{"formula": "rhombohedral Hf3SSe5", "sg": "R3, no. 146", "xc": "optB88-vdW", "effective mass of electrons [m0]": 0.50}
{"formula": "CoNiSi4", "case": "(100) film, about 8 Å thick ({110} on the underlying cubic axes), with Pt for the outermost Co", "xc": "DFT (LDA)", "mean density of states in a window of roughly ±0.2 eV centred on EF [states/eV per atom]": 0.150}
{"formula": "ordered K0.5Na0.5H", "case": "(110) film, about 10 Å thick ({100} on the underlying cubic axes), with Rb for the outermost K", "xc": "HSE06@PBE", "calculated Eg [eV]": 3.23}
{"formula": "rhombohedral ordered AlAs0.5Sb0.5 (11-20)", "sg": "R3m, no. 160", "case": "4.2 Å film", "xc": "r2SCAN+rVV10", "electron affinity χ [eV]": 3.65}
{"formula": "trigonal W2C", "sg": "P-31m, no. 162", "case": "S_C defect (site 2 of 2), 1 in 9", "xc": "DFT-PBEsol", "energy of substitution [eV]": 2.51}
{"formula": "D023 HfAl3", "case": "Mo_Hf defect, 1 in 10", "xc": "DFT-PBEsol", "mean density of states in a window of roughly ±0.4 eV centred on EF [states/eV per atom]": 0.320}
{"formula": "trigonal CaTiO2Te", "sg": "P3m1, no. 156", "xc": "DFT-PBE", "lattice parameter a [Å]": 3.660, "unit-cell parameter c [Å]": 7.222, "calculated density [g cm⁻³]": 4.905, "nearest-neighbor distance averaged over all atoms [Å]": 2.219, "closest atom–atom distance [Å]": 1.906}
{"formula": "cubic ordered Al0.25Ga0.75P", "sg": "P-43m, no. 215", "case": "Fe_Al defect, 1 in 4", "xc": "DFT-PBEsol", "remark": "doubtful", "energy of substitution [eV]": 2.24}
{"formula": "orthorhombic NaLaZr2O6", "sg": "Imm2, no. 44", "case": "Vac_La (q = 0) defect, 40-atom cell, from the pure elements", "xc": "DFT-PBEsol", "ΔEf [eV]": 11.86}
{"formula": "defect stannite ZnIn2Se4 (101)", "sg": "I-42m, no. 121", "case": "10.2 Å film", "xc": "PBE+D3", "VBM depth below vacuum [eV]": 5.75}
{"formula": "zinc-blende AlAs", "sg": "F-43m", "case": "(110) surface, 6.0 Å film", "xc": "r2SCAN+D3(BJ)", "electron affinity χ [eV]": 4.96, "experiment": "AlAs (zincblende, F-43m): electron affinity = 3.5 eV (298 K)"}
{"formula": "wurtzite MgO (10-10)", "sg": "P63mc, no. 186", "case": "14.3 Å film", "xc": "DFT (r2SCAN)", "nearest-neighbor distance averaged over all atoms [Å]": 1.936, "slab thickness d between the centres of the outermost atoms [Å]": 12.20, "closest atom–atom distance [Å]": 1.879}
{"formula": "monoclinic Fe3Ni2 (100)", "sg": "C2/m, no. 12", "case": "17.4 Å film", "xc": "DFT-PBE", "total magnetic moment per atom [μB per atom]": 1.88}
{"formula": "kesterite Ag2ZnSiSe4", "xc": "HSE06@PBE", "calculated lowest direct bandgap [eV]": 1.719}
{"formula": "HfTi3N4", "sg": "Pmmm", "case": "P substituting for N (site 2 of 3), 6.25% P", "xc": "PW91", "mean density of states in a window of roughly ±0.4 eV centred on EF [states/eV per atom]": 0.400}
{"formula": "monoclinic Bi2Sb2S3Te2Se", "sg": "Cm, no. 8", "case": "sheet, 1 layer", "xc": "HSE06@PBE", "remark": "doubtful", "electron affinity χ [eV]": 4.09}
{"formula": "trigonal Ti2TaW3 (11-20)", "sg": "P3m1, no. 156", "case": "4.5 Å film", "xc": "DFT-PBEsol", "work function Φ [eV]": 4.60}
{"formula": "orthorhombic HInO2", "sg": "Pmn21, no. 31", "case": "H_i (q = 0) defect, 32-atom cell, from the pure elements", "xc": "SevenNet-l3i5+D3(BJ) (machine-learned potential)", "ΔEf [eV]": 0.62}
{"formula": "TiS", "sg": "P-6m2", "case": "(11-20) surface, 8.2 Å film", "xc": "DFT-PBE", "mean density of states in a window of roughly ±0.2 eV centred on EF [states/eV per atom]": 0.904}
{"formula": "orthorhombic HfPtSi (001)", "sg": "Pnma, no. 62", "case": "15.1 Å film", "xc": "PET-OMAD-S (machine-learned potential)", "specific surface energy [J m-2]": 2.40}
{"formula": "rock-salt LaAs", "xc": "RPBE", "V/N [Å3/atom]": 30.7, "experiment": "volume = 28.72 Å³/atom (diffraction)"}
{"formula": "tetragonal CaHBr", "sg": "P4/nmm, no. 129", "case": "sheet, 3 layers", "xc": "PBE+D3(BJ)", "energy of cleavage [J m-2]": 0.33}
{"formula": "monoclinic CoAl7", "sg": "P2/m, no. 10", "xc": "PET-OMat-S (machine-learned potential)", "formation enthalpy [eV/atom]": -0.06}
{"formula": "tetragonal IrPd2NiGe2", "sg": "P-4m2, no. 115", "case": "Vac_Pd (q = 0) defect, 24-atom cell, from the pure elements", "xc": "DFT-PBE", "ΔEf [eV]": 1.25}
{"formula": "MgZn4SSe4", "sg": "R3m", "case": "B substituting for Zn (site 2 of 4), 1 in 12", "xc": "DFT-PBEsol", "energy of substitution [eV]": 3.52}
{"formula": "orthorhombic Sb2Se3", "case": "Vac_Sb (q = 0) defect (6-fold site), 40-atom cell, Sb-rich", "xc": "r2SCAN+D3(BJ)", "ΔEf [eV]": 2.99}
{"formula": "TaSe2", "case": "Vac_Ta (q = 0) defect in a sheet, 36-atom cell", "xc": "DFT-PBE", "thickness between the outermost atoms [Å]": 3.305, "average outward movement of the atoms coordinating the defect site [Å]": -0.017, "maximum change in position of a host atom [Å]": 0.109}
{"formula": "hcp Ni (0001)", "case": "11.9 Å film", "xc": "WC", "remark": "doubtful: it includes the strain energy of another functional's geometry", "specific surface energy [J m-2]": 2.17, "experiment": "Ni (Fm-3m): mean surface energy = 1.9 J/m² (at high temperature, weighted wire creep)"}
{"formula": "Ga5AlP3As3", "sg": "Pm", "case": "neutral P vacancy (site 1 of 3), 24-atom cell", "xc": "RPBE+D3", "remark": "doubtful: the moment doesn't fit the electron count, so bands are partly filled on this k-mesh", "net magnetic moment of the simulation cell (spin only) [μ_B]": 0.778, "maximum site-projected spin moment [μ_B]": 0.077}
{"formula": "tetragonal RhPtAl2", "sg": "P4/mmm, no. 123", "case": "Vac_Pt (q = 0) defect, under -2.25% of biaxial strain in the (001) plane, 32-atom cell", "xc": "DFT-PBEsol", "average outward movement of the atoms coordinating the defect site [Å]": -0.082, "maximum change in position of a host atom [Å]": 0.082}
{"formula": "trigonal Na6S5O", "sg": "P3, no. 143", "xc": "DFT-PBE", "calculated largest spacing between adjacent energy levels near the Fermi level [eV]": 0.895, "calculated ε(lowest unoccupied) − ε(highest occupied) [eV]": 0.895}
{"formula": "HfPdSi", "sg": "Pnma", "case": "(001) surface, 11.3 Å film", "xc": "DFT (r2SCAN)", "work function Φ [eV]": 3.86}